First-principles data

| compound | space group | case | observed | theory | theoretical energy band gap [eV] |
|---|---|---|---|---|---|
| zinc-blende SiGe | F-43m | - | Si0.5Ge0.5 (alloy, amorphous): optical gap = 1.43 eV (film, hydrogenated a-Si,Ge:H, about 50 at.% Ge, magnetron sputtered, Tauc plot) | HSE06 | 1.17 |
| HInO2 | Pmn21 | (100) surface, 6.5 Å film | HInO2 (Pmn21): optical gap = 3.7 eV (at an unstated temperature, by diffuse reflectance, on a powder) | revPBE+D3(BJ) | 2.03 |
| palladium nickel silicide (Pd$_4$Ni$_2$Si$_3$) | Amm2 | - | - | r2SCAN | 0.00 |
| Se1 Si1 Zn3 | P3m1 | 2D slab, 2-layer | - | r2SCAN+rVV10 | 0.00 |
| cesium tin lead iodide (Cs$_2$SnPbI$_6$) | P4/mmm | - | Cs2SnPbI6 (alloy, Pnma): band gap = 1.35 eV (film, optical absorption onset) | HSE06+D3(BJ) | 1.20 |
| barium chloride (BaCl$_2$) | - | film with its surfaces parallel to the (110) planes, ≈10-Å-thick layer | - | PBE | 4.82 |
| CuAl intermetallic | P4/mmm | (110) face, slab thickness = 4.1 Å | bulk CuAl (body-centered orthorhombic): band gap = 0 eV (metallic, no gap) | PBE | 0.00 |
| manganese platinum antimonide (MnPtSb) | F$\bar{4}$3m | (110) face, slab thickness = 11.0 Å | - | PBE | 0.00 |
| SnSi5 | Imm2 | (010) surface, 11.9 Å film, hydrogen-capped | - | HSE06@PBE | 1.20 |
| ordered Ba$_{0.5}$Sr$_{0.5}$F$_2$(100) slab | P4/nmm | slab thickness = 8.4 Å | - | HSE06@PBE | 7.43 |
| Tc | - | (0001) film, about 9 Å thick, with W for the outermost Tc | - | LDA | 0.00 |
| ordered CdSe$_{0.75}$S$_{0.25}$ | P$\bar{4}$3m | - | - | PBEsol+D3(BJ) | 0.64 |
| Hf2ZrC3 | Immm | (001) surface, 19.6 Å film | - | PBEsol | 0.00 |
| ordered Cd$_{0.5}$Hg$_{0.5}$S(11$\bar{2}$0) slab | R3m | slab thickness = 10.5 Å | - | PBE0@PBE | 2.42 |
| N2 Pb1 Si1 | P3m1 | - | - | HSE06@PBE | 1.40 |
| ordered GeS$_{0.5}$Se$_{0.5}$ | P2$_1$/m | - | GeS0.5Se0.5 (alloy, Pnma): band gap = 1.38 eV (polarised absorption and photoreflectance) | LDA | 0.86 |
| 1T-PtSe2 | P-3m1 | sheet, 1 layer | PtSe2 (1T monolayer, P-3m1): band gap = 1.79 eV (monolayer, film, scanning tunneling spectroscopy) | PBE | 1.42 |
| Rh2O3(II)-type Al$_2$O$_3$ | - | - | Al2O3 (α, R-3c): band gap = 8.7 eV (single crystal) | LDA | 5.21 |
| ordered Mg$_{0.25}$Zn$_{0.75}$S$_{0.75}$Se$_{0.25}$(010) slab | Cm | slab thickness = 5.8 Å | - | PBEsol | 2.70 |
| ordered In$_{0.8}$Al$_{0.1}$Ga$_{0.1}$Sb | Cm | - | - | r2SCAN+D4 | 0.18 |
| Al1 B1 N1 P1(11$\bar{2}$0) slab | P3m1 | slab thickness = 11.1 Å | - | PBE | 1.52 |
| TiGeO4 | Cmmm | - | - | HSE06 | 2.86 |
| cuprite (Cu$_2$O) | - | (111) face, slab thickness = 9.7 Å | bulk Cu2O (Pn-3m): band gap = 2.2 eV (direct) | LDA | 0.57 |
| gallium aluminum phosphide (GaAl$_2$P$_3$) | Imm2 | (100) face, slab thickness = 7.7 Å | - | HSE06@PBE | 2.09 |
| barium silver tin sulfide (BaAg$_2$SnS$_4$) | I222 | - | band gap = 1.77 eV (powder, UV-Vis-NIR diffuse reflectance) | HSE06@PBE | 1.38 |
| H2 Mg4 O5 | P$\bar{3}$m1 | 2D slab, layer count 1 | - | r2SCAN+rVV10 | 3.30 |
| ordered Ga$_{0.5}$Al$_{0.5}$N(100) slab | Pmn2$_1$ | slab thickness = 4.7 Å | - | HSE06@PBE | 2.89 |
| S1 Sb2 Se1 Te1 | R3m | 2D slab, layer count 1 | - | HSE06 | 1.29 |
| rock-salt BaTe(110) slab | - | slab thickness = 14.7 Å | - | PBEsol | 1.27 |
| ferroelectric LiNbO$_3$ | R3c | - | band gap = 4.19 eV (ultraviolet reflectivity) | PBEsol | 3.47 |
| Ca1 F4 Hf2 O4 Zn1 | Cm | - | - | HSE06@PBE | 5.92 |
| ordered Zr$_{0.5}$Ti$_{0.5}$Ga$_{0.25}$Al$_{0.75}$ | P2/m | - | - | r2SCAN | 0.00 |